Calculated properties

r²SCAN+U gives Mn2Al2O7 (C2/m) (remark: the magnetic order is undecided) a maximum atomic magnetic moment μ_max of 2.66 Bohr magnetons, a μ0M of 0.63 T and an energy advantage of parallel spin alignment over the best alternative arrangement of 0.0 meV per magnetic atom. r2SCAN gives MnTh2N3 (Immm) a maximum atomic magnetic moment μ_max of 2.39 Bohr magnetons, a μ0M of 0.00 T, a magnitude of the spin polarisation of the Fermi-level density of states of 0.0 % and an energy advantage of parallel spin alignment over the best alternative arrangement of -75 meV per magnetic atom. Experimentally, Ba2FeMoO6 (Fm-3m) has an ordered moment of 4.1 μB (for Fe, give or take 0.1, at 10 K, by neutron diffraction, on a powder) and a net moment of 0.39 μB/atom (give or take 0.1, with Fe on 1.5% of the Mo sites, at 5 K, by SQUID magnetometry, on a polycrystal). r2SCAN gives Ba2FeMoO6 (P4/mmm) (remark: the magnetic order is undecided) a maximum atomic magnetic moment μ_max of 3.78 Bohr magnetons, a μ0M of 0.35 T, a magnitude of the spin polarisation of the Fermi-level density of states of 100 % and an energy advantage of parallel spin alignment over the best alternative arrangement of 0.5 meV per magnetic atom. r²SCAN+U predicts that KFeMoO5 (Ima2) has a maximum atomic magnetic moment μ_max of 3.67 Bohr magnetons, a μ0M of 0.00 T and an energy advantage of parallel spin alignment over the best alternative arrangement of -222 meV per magnetic atom. In the lab, Mn5O8 (C2/m) shows an ordered moment of 3.8 μB (for Mn, 9 K, neutron powder diffraction). PBE gives Mn5O8 (C2/m) a maximum atomic magnetic moment μ_max of 3.58 Bohr magnetons, a μ0M of 0.09 T, a magnitude of the spin polarisation of the Fermi-level density of states of 100 % and an energy advantage of parallel spin alignment over the best alternative arrangement of -108 meV per magnetic atom. r²SCAN+U+rVV10 predicts that Tl2NiFeCl6 (P4/mmm) has a maximum atomic magnetic moment μ_max of 3.55 Bohr magnetons, a μ0M of 0.00 T and an energy advantage of parallel spin alignment over the best alternative arrangement of -106.3 meV per magnetic atom. r²SCAN+U+rVV10 predicts that Mn2OCl2 (I4/mmm) has a maximum atomic magnetic moment μ_max of 4.07 Bohr magnetons, a μ0M of 0.00 T and an energy advantage of parallel spin alignment over the best alternative arrangement of -104 meV per magnetic atom. r²SCAN+rVV10 gives AgBr2 (P-3m1) a maximum atomic magnetic moment μ_max of 0.31 Bohr magnetons, a μ0M of 0.15 T, a magnitude of the spin polarisation of the Fermi-level density of states of 92 % and an energy advantage of parallel spin alignment over the best alternative arrangement of 26 meV per magnetic atom.